{"formula": "rhombohedral Zn2In2S5", "sg": "R3m", "case": "-2.25% equibiaxial strain in (11-20)", "xc": "HSE06+D3", "calculated band gap [eV]": 1.22, "experiment": "unstrained Zn2In2S5 (IIIa, R3m): band gap 2.62 eV (300 K, direct, E perpendicular to c, reflection)"}
{"formula": "β-TeO2", "sg": "Pbca", "case": "2 GPa", "xc": "HSE06+D3", "lattice constant a [Å]": 5.292, "lattice constant b [Å]": 5.582, "lattice constant c [Å]": 11.98, "density [g/cm³]": 5.991, "mean distance to the nearest neighbour [Å]": 1.897, "shortest distance from Te to its first shell of neighbours [Å]": 1.892, "experiment": "TeO2 (Pbca): a = 5.464, b = 5.607, c = 12.035 Å (diffraction, on the paper's own axes); TeO2 (tellurite, Pbca) at ambient pressure: density 5.91 g/cm³"}
{"formula": "monoclinic Pt2Ni3B2", "sg": "C2/m", "xc": "PBEsol", "calculated band gap [eV]": 0.00}
{"formula": "monoclinic L-histidine (C6H9N3O2)", "xc": "optB88-vdW", "remark": "doubtful: it includes the strain energy of another functional's geometry", "formation energy [eV per atom]": -0.35}
{"formula": "CaO", "xc": "rVV10", "hole mass (harmonic mean over directions) [m_e]": 0.847}
{"formula": "tetragonal Na2InAlTe4", "sg": "I-4", "xc": "r²SCAN", "remark": "without LO-TO splitting", "highest zone-center phonon [cm⁻¹]": 316}
{"formula": "hexagonal Hf3PtCu2Zn3", "sg": "P-62m", "xc": "HSE06", "calculated band gap [eV]": 0.00}
{"formula": "cubic LiVPtZn", "sg": "F-43m", "xc": "PET-OMat-S (machine-learned potential)", "remark": "without LO-TO splitting", "highest zone-center phonon [cm⁻¹]": 422}
{"formula": "tetragonal MoIr3Pt4", "sg": "I4/mmm", "xc": "PET-OMat-S (machine-learned potential)", "elastic constant C44 [GPa]": 157.8, "Poisson's ratio (Hill average)": 0.315, "longitudinal speed of sound in a polycrystal [km/s]": 4.684, "transverse speed of sound in a polycrystal [km/s]": 2.436, "elastic Debye temperature [K]": 328.0}
{"formula": "monoclinic Li2Ge2Se3", "sg": "C2/m", "xc": "HSE06", "formation energy [eV per atom]": -0.64}
{"formula": "tetragonal Hf4MnPd3", "sg": "P4/mmm", "xc": "PBEsol", "lowest optical phonon at the zone centre (negative if imaginary) [cm⁻¹]": 43.08}
{"formula": "monoclinic AlSc2InN4", "sg": "P2/m", "xc": "PBEsol", "mean distance from the Al site to its 6 nearest neighbours [Å]": 2.159}
{"formula": "trigonal ZnO", "sg": "P3m1", "case": "+1.2% equibiaxial strain in (0001)", "xc": "r²SCAN", "lattice constant a [Å]": 3.276, "lattice constant c [Å]": 15.55, "density [g/cm³]": 5.611, "mean distance to the nearest neighbour [Å]": 1.985, "shortest distance from O to its first shell of neighbours [Å]": 1.984, "longest distance from O to its first shell of neighbours [Å]": 1.991, "experiment": "unstrained ZnO (P63mc): density 5.606 g/cm³ (bulk)"}
{"formula": "orthorhombic LiCdCl3", "sg": "Cmc21", "xc": "HSE06+D3(BJ)", "remark": "doubtful: it includes the strain energy of another functional's geometry", "formation energy [eV per atom]": -1.55}
{"formula": "CrB-type LaGa", "xc": "r²SCAN", "formation energy [eV per atom]": -0.69}
{"formula": "MnPt7", "sg": "I4/mmm", "case": "+0.5% uniaxial strain along [110]", "xc": "PBEsol", "lattice constant a [Å]": 3.898, "lattice constant c [Å]": 15.56, "density [g/cm³]": 19.95, "mean distance to the nearest neighbour [Å]": 2.723, "shortest distance from Mn to its first shell of neighbours [Å]": 2.714, "longest distance from Mn to its first shell of neighbours [Å]": 2.765}